First-principles data

Task: estimate the RPBE result for BaYMn₂O₅ (space group No. 123) (remark: not the ground state).
Answer: computed band gap 0.0 eV

Q: What does GGA-PBEsol give for ordered Sn₀.₅Ge₀.₅ (space group No. 22) ((100) plane strained biaxially by -3.6%, remaining dimensions unchanged)?
A: The DOS within ~0.2 eV of E_F is 0.401 states/eV per atom, the energy relative to the unstrained structure is 32.81 meV atom⁻¹ and the mean in-plane stress σ_∥ (positive = tensile) is -7.030 GPa.

Q: What does LDA give for Sc3In2N5 (space group I4/mmm)?
A: The electron effective mass m* is 0.29 m0.

Task: estimate the r²SCAN result for TaVO5 (space group Pm) (at 20 GPa).
Answer: electron effective mass m* 0.93 m0

Task: estimate the r²SCAN result for PbSnTe₂ (space group No. 123).
Answer: cell volume per atom 34 Å³/atom

Q: What does PET-OMAD-S (machine-learned potential) give for PtPdSi₂ (space group No. 31) ((010) in-plane biaxial strain of -1%)?
A: The cell volume per atom is 15 Å³/atom.

Task: estimate the LDA result for YTlS₂ (space group No. 194).
Answer: cell volume per atom 24 Å³/atom

Task: estimate the HSE06 result for a two-dimensional crystal of ordered SnS₁.₅Te₀.₅ (remark: doubtful: the cells may differ in a second way, such as a distortion that only some of them made, so their differences needn't come from the stated change).
Answer: valence band maximum below the vacuum level 5.4 eV

Task: estimate the MACE-MPA-0 (machine-learned potential) result for Mg2HgZnO4 (space group I4mm).
Answer: compression modulus 122 GPa

Q: What does r²SCAN give for K₆NbAsSe₈ (space group No. 146)?
A: The E_f is -1.1 eV/atom.

Q: What does TPSS give for ordered GaP₀.₄As₀.₄Sb₀.₂ (space group No. 119) ((001) in-plane biaxial strain of +3.6%)?
A: The electron effective mass m* is 0.05 m0.

Q: What does PBE+D3(BJ) give for SnSSe (space group No. 8) (+2% uniaxial deformation along [010], cell otherwise fixed)?
A: The hole eff. mass (directional harmonic avg.) is 0.807 m0.

Q: What does r²SCAN give for SnSi₅ (space group No. 156)?
A: The cell volume per atom is 22 Å³/atom.

Q: What does PW91 give for Zr2CN (space group R-3m)?
A: The DOS within ~0.2 eV of E_F is 0.251 states/eV per atom and the average Fermi velocity is 8.169 10⁵ m/s.

Q: What does PBE+D3(BJ) give for PtNbS₂Se₂ (space group No. 156)?
A: The cell volume per atom is 19 Å³/atom.

Task: estimate the r²SCAN0 result for aktashite (Cu₆Hg₃As₄S₁₂) (+1.5% [0001] uniaxial strain).
Answer: computed E_g^dir 2.137 eV

Q: What does SevenNet-0+D3(BJ) (machine-learned potential) give for ordered GaSe₀.₈₇₅S₀.₁₂₅ (space group No. 156) (remark: without LO-TO splitting)?
A: The highest-frequency Γ mode without LO–TO splitting is 289 1/cm.

Task: estimate the MACE-MPA-0 (machine-learned potential) result for Pt₃NiGeSi₃ (space group No. 6) ((001) in-plane biaxial strain of +0.8%).
Answer: energy relative to the unstrained structure 1.301 meV atom⁻¹ and mean in-plane stress σ_∥ (positive = tensile) 1.726 GPa

Task: estimate the optB88-vdW result for MgGePb₂N₄ (space group No. 39).
Answer: cell volume per atom 16 Å³/atom

Q: What does GGA-PBE give for MnB₄ (space group No. 71) (ferromagnetic configuration)?
A: The magnetization M is 0.1 μB per atom.

Q: What does revTPSS give for RuPd (space group No. 166) (remark: doubtful: it includes the strain energy of another functional's geometry)?
A: The relative energy vs. the P4/mmm polymorph is -43.26 meV atom⁻¹.

Task: estimate the HSE06@PBE result for ordered Mg₀.₅Zn₀.₅O (space group No. 31) ((001) plane strained biaxially by +2%, remaining dimensions unchanged).
Answer: computed E_g^dir 3.542 eV
Experimentally, Mg0.5Zn0.5O (alloy, P63mc) has a band gap of 4.5 eV (film).

Q: What does GGA-PBE give for SiC (space group P63mc) (+1.6% biaxial strain in the (0001) plane) (remark: doubtful: the result may have an error that comes from the set-up or the analysis)?
A: The electron effective mass m* is 0.47 m0.
Measurements on unstrained SiC (phase not stated) find an electron mass of 0.6 m_e (mean value).

Task: estimate the LDA result for SnBi₂S₂Te₂ (space group No. 119).
Answer: cell volume per atom 28 Å³/atom

Q: What does rigid-ion Morse (force field) give for Sr2ZrSnO6 (space group Amm2) (remark: doubtful)?
A: The isotropic shear modulus μ (Hill approximation) is 97.39 GPa, the modulus of elasticity (Hill average) is 244.9 GPa, the polycrystalline Poisson's ratio ν (Hill average) is 0.257, the polycrystalline longitudinal sound velocity is 7.216 km s⁻¹, the v_t (polycrystal) is 4.124 km s⁻¹ and the θ_D from elastic constants is 566.7 K.

Task: estimate the GGA-PBEsol result for HfSi₂ (space group No. 191).
Answer: E_f -0.2 eV/atom

Task: estimate the r²SCAN+D3(BJ) result for B₆N₅P (space group No. 187) (under 8 GPa).
Answer: a 2.626 Å, lattice constant c 17.88 Å, mass density 2.579 g/cm^3, mean distance to the closest neighbouring atom 1.516 Å, shortest center-to-vertex distance in the B coordination polyhedron 1.516 Å and largest B–ligand distance in the first coordination shell 1.516 Å

Q: What does PET-OMat-S (machine-learned potential) give for AlTa₂IrCo₈ (space group No. 8)?
A: The isotropic shear modulus μ (Hill approximation) is 98.00 GPa and the modulus of elasticity (Hill average) is 249.9 GPa.

Task: estimate the LDA result for Hf₄SO₇ (space group No. 1) (-1% [010] uniaxial strain).
Answer: a 5.115 Å, lattice parameter b 5.096 Å, lattice constant c 5.342 Å, mass density 10.37 g/cm^3, mean distance to the closest neighbouring atom 2.082 Å and shortest center-to-vertex distance in the Hf coordination polyhedron 1.983 Å

Task: estimate the SevenNet-l3i5 (machine-learned potential) result for ScAlSe₃ (space group No. 194).
Answer: lowest ω_opt(Γ) (< 0 if imaginary) -110.9 1/cm

Q: What does HSE06@PBE give for a two-dimensional crystal of GeS (ΔL/L_0 = +1.6% along the in-plane direction orthogonal to a shortest lattice vector, other dimensions clamped)?
A: The computed E_g^dir is 2.165 eV.

Task: estimate the MACE-MPA-0 (machine-learned potential) result for AgInO2 (space group P3m1).
Answer: E_f -0.9 eV/atom